MACE-MPA-0 (machine-learned potential) gives Pb2 S4 Sn1 Zn1 in Pm (remark: doubtful: it relaxed to a cell whose proportions differ from the given one's by over 8%) a lowest optical phonon at the zone centre (negative if imaginary) of 20.32 cm⁻¹. LAK predicts that ZrGe in P21/m has a density of states within about 0.4 eV of the Fermi level of 0.352 states/eV per atom. PET-OMat-S (machine-learned potential) predicts that V2Pd in Fmmm has a lowest optical phonon at the zone centre (negative if imaginary) of 57.39 cm⁻¹. HSE06+BSE gives delafossite YCuO2 in R-3m a binding energy of the lowest direct exciton of 0.950 eV, an energy of the lowest bright exciton of 3.463 eV, an onset of strong absorption (10 per μm) of 3.255 eV, a reflectance at 589 nm of 16.31 % and a refractive index at 589 nm of 2.355. DFT-LDA predicts that Al1 Au1 Fe1 Ta1 in F-43m (remark: not the ground state; without LO-TO splitting) has a highest zone-center phonon of 257 cm⁻¹. DD-RSH-CAM gives Na4BaP2 in R-3m a calculated band gap of 1.50 eV. r2SCAN+D3(BJ)-ATM predicts that NaBa2TaO5 in Immm (remark: doubtful) has a hole mass (harmonic mean over directions) of 5.002 m_e. DD-PBE0 gives NaMg2InSe2S2 in Fmm2 a calculated band gap of 3.72 eV. r2SCAN+D4 gives CaF2 (calcium difluoride) in Fm-3m (remark: without LO-TO splitting) a highest zone-center phonon of 331 cm⁻¹. As measured, it has a highest zone-centre phonon of 320 cm⁻¹ (fluorite, Raman spectroscopy). r2SCAN meta-GGA predicts that Na2 O6 Si1 Te1 in R3 has a volume of 11.4 Å³ per atom. DFT (PBEsol) gives Be1 Cd3 Se4 in I-42m an elastic constant C13 of 49.00 GPa, an elastic constant C33 of 74.15 GPa, an elastic constant C44 of 28.67 GPa, a Poisson's ratio (Hill average) of 0.337, a longitudinal speed of sound in a polycrystal of 3.934 km/s and a transverse speed of sound in a polycrystal of 1.950 km/s. vdW-DF-C09 predicts that ordered InAs0.8Sb0.2 in R3m (at 0.5 GPa) has a calculated band gap of 0.00 eV.